tetragonal La2BaO2 [No. 139]
functional: SevenNet-0 (machine-learned potential)
formation energy: -2.33 eV atom⁻¹

monoclinic Pt2ZrS2Se4 [No. 8]
functional: r2SCAN+D3(BJ)
formation energy: -0.84 eV atom⁻¹

orthorhombic Al2NiCo5Nb4 [No. 38]
functional: PBEsol
formation energy: -0.34 eV atom⁻¹

post-perovskite magnesium metagermanate
functional: MACE-MPA-0 (machine-learned potential)
formation energy: -2.14 eV atom⁻¹
measured: MgGeO3 (phase not stated): formation enthalpy -1208.3 kJ/mol (298 K)

orthorhombic Pt2ScSi [No. 63]
functional: PBEsol
formation energy: -1.19 eV atom⁻¹

SrMgAl4 [P6/mmm]
functional: r2SCAN+SOC
formation energy: -0.16 eV atom⁻¹

tetragonal BiPd5Mg4 [No. 123]
functional: LDA
remark: doubtful: it includes the strain energy of another functional's geometry
formation energy: -0.60 eV atom⁻¹

rhombohedral ordered Mg0.5Hg0.5I [No. 166]
functional: LDA
remark: doubtful: it includes the strain energy of another functional's geometry
formation energy: -0.88 eV atom⁻¹

hexagonal In3Pd2Ca3Ge [No. 189]
functional: PBEsol
formation energy: -0.61 eV atom⁻¹

monoclinic In3CdZn2P3Se3 [No. 8]
functional: PBEsol
formation energy: -0.40 eV atom⁻¹

PtBiSb [P213]
functional: GAM
remark: doubtful: it includes the strain energy of another functional's geometry
formation energy: -0.12 eV atom⁻¹

tetragonal Sc4CSe3 [No. 139]
functional: BEEF-vdW
formation energy: -1.30 eV atom⁻¹

LuScInF7 [Immm]
functional: vdW-DF-C09
remark: doubtful: it includes the strain energy of another functional's geometry
formation energy: -3.84 eV atom⁻¹

Zr8N2O [C2/m]
functional: LDA
remark: doubtful: it includes the strain energy of another functional's geometry
formation energy: -1.49 eV atom⁻¹

monoclinic Al6ScZrHf2 [No. 5]
functional: vdW-DF2
remark: doubtful: it includes the strain energy of another functional's geometry
formation energy: -0.41 eV atom⁻¹

orthorhombic In2Pt3CuCe4 [No. 38]
functional: HSE06
remark: doubtful: it includes the strain energy of another functional's geometry
formation energy: -0.94 eV atom⁻¹

MgScGa [Pnma]
functional: PET-OMAD-S (machine-learned potential)
formation energy: -0.42 eV atom⁻¹

monoclinic Sn5Co2Lu2La2 [No. 8]
functional: HSE06
formation energy: -0.51 eV atom⁻¹

rhombohedral Ge2O3 [No. 148], free-standing 2D crystal, 1 layer
functional: rev-vdW-DF2
formation energy: -1.58 eV atom⁻¹

tetragonal MoHf2Si2 [No. 127]
functional: HSE06
remark: doubtful: it includes the strain energy of another functional's geometry
formation energy: -0.86 eV atom⁻¹

monoclinic InAg8Au2 [No. 12]
functional: r2SCAN+rVV10+SOC
remark: doubtful: it includes the strain energy of another functional's geometry
formation energy: -0.05 eV atom⁻¹

La2Au2Al [P4/mbm]
functional: vdW-DF3-opt1
remark: doubtful: it includes the strain energy of another functional's geometry
formation energy: -0.72 eV atom⁻¹

orthorhombic Pd5V [No. 65]
functional: PBEsol
formation energy: -0.22 eV atom⁻¹

Ta6NbWC4N4 [Fmm2]
functional: r2SCAN
formation energy: -0.79 eV atom⁻¹

triclinic ordered Hf0.5Ti0.5PtSe3Te [No. 1]
functional: HSE06+D3(BJ)
remark: doubtful: it includes the strain energy of another functional's geometry
formation energy: -0.77 eV atom⁻¹

Zr4OsRu3Fe4Sn4 [P-43m]
functional: r2SCAN
formation energy: -0.28 eV atom⁻¹

Cd2ZnS2Te [Imm2]
functional: PBEsol
formation energy: -0.55 eV atom⁻¹

tetragonal In4BaGe2 [No. 136]
functional: HSE06
remark: doubtful: it includes the strain energy of another functional's geometry
formation energy: -0.19 eV atom⁻¹

monoclinic GaAlInSe3 [No. 8]
functional: rev-vdW-DF2
formation energy: -0.57 eV atom⁻¹

tetragonal Sn3Ga2Zn3N8 [No. 81]
functional: PBEsol
formation energy: -0.15 eV atom⁻¹

rhombohedral In6NP4As [No. 146]
functional: PBEsol
formation energy: -0.12 eV atom⁻¹

tetragonal AgTi2 [No. 139]
functional: LDA
remark: doubtful: it includes the strain energy of another functional's geometry
formation energy: -0.08 eV atom⁻¹
measured: formation enthalpy -6.901 kJ/mol (powder, direct synthesis calorimetry)